Benchmark for γ-In2Se3

Volume
- calculated, r²SCAN: 29.89 Å³/atom
- calculated, GGA-PBEsol: 28.72 Å³/atom
- calculated, PET-OMAD-S (machine-learned potential): 28.63 Å³/atom
- calculated, r2SCANh: 29.76 Å³/atom
- calculated, PET-OMat-S (machine-learned potential): 31.17 Å³/atom
- calculated, HSE06+D3: 27.57 Å³/atom
- calculated, HSE: 30.24 Å³/atom
- calculated, PET-MAD-S 1.6 (machine-learned potential): 29.61 Å³/atom
- calculated, r2SCAN+rVV10: 28.88 Å³/atom
- measured: 28.22 Å³/atom (diffraction)

Lattice constant a
- calculated, GGA-PBEsol: 7.149 Å
- measured: 7.129 Å
- measured: 7.129 Å (γ (hexagonal))